## orthorhombic LaScS3 (space group Pnma, No. 62), -0.75% biaxial strain parallel to (010)
PBEsol results
volume per atom: 21.8 Å3/atom

## orthorhombic ordered Cd0.25Zn0.75O (space group Amm2, No. 38), +3% biaxial strain parallel to (001)
PBE results
E(ε) − E(0): 5.498 meV/atom
average in-plane stress (tensile positive): 2.175 GPa

## tetragonal PbSiGe2 (space group P-4m2, No. 115)
PBEsol results
heat of formation: 0.22 eV atom⁻¹

## In2SeS (space group R3m)
optB88-vdW results
elastic constant C33: 39.67 GPa
elastic constant C44: 11.89 GPa

## Sc3AlO6 (space group R3)
MACE-MPA-0 (machine-learned potential) results
B0: 178 GPa

## Sc2CO (space group R-3m), +0.8% biaxial strain in the (0001) plane
LDA (VWN) results
N(E) within ~0.2 eV of EF: 0.076 states/eV per atom

## W5GeSi9 (space group Imm2), -3.6% uniaxial strain along [010]
PBEsol results
N(E) within ~0.4 eV of EF: 0.166 states/eV per atom
E(ε) − E(0): 21.79 meV/atom
σ (uniaxial, tension positive): -14.30 GPa

## orthorhombic NiCrO4 (space group Cmcm, No. 63), -0.5% axial strain in the [100] direction
r2SCAN results
volume per atom: 11.3 Å3/atom
observed: unstrained NiCrO4 (Cmcm): volume 11.51 Å³/atom (diffraction)

## tetragonal Co2NiSi6 (space group I4/mmm, No. 139), -2% axial strain in the [100] direction
LDA results
volume per atom: 12.2 Å3/atom

## rhombohedral Ga7As2Sb5 (space group R3m, No. 160)
PET-MAD-S 1.6 (machine-learned potential) results
B0: 53 GPa

## CdAlGaTe4 (space group I-4)
r2SCAN results
mh* (harmonic average over directions): 0.334 m0

## monoclinic CoPt2NiSi4 (space group Pm, No. 6), +1% biaxial strain parallel to (001)
MACE-MPA-0 (machine-learned potential) results
volume per atom: 13.7 Å3/atom

## γ-CuBr (space group F-43m, No. 216), zinc-blende starting geometry
PBE0 results
calculated lowest direct bandgap: 2.370 eV
observed: band gap 2.94 eV (cubic, 293 K)

## monoclinic Si2GeP4 (space group P21/m, No. 11), +1.5% axial strain in the [001] direction
r2SCAN results
d_max from Ge to its first coordination shell: 2.345 Å
mean transverse strain ε_trans: -0.548 %

## cubic CsSnBr3 (space group Pm-3m, No. 221), +2.4% biaxial strain in (001), no Poisson relaxation
HSE06 results
calculated band-gap energy: 1.26 eV

## SnGeSi2O8 (space group Pm), at 7.5 GPa
PBE results
a-axis length: 4.348 Å
length of lattice vector b: 2.869 Å
lattice constant c: 8.889 Å
theoretical density: 5.623 g cm⁻³
average distance from each atom to its closest neighbor: 1.831 Å
smallest first-neighbour distance of germanium: 1.870 Å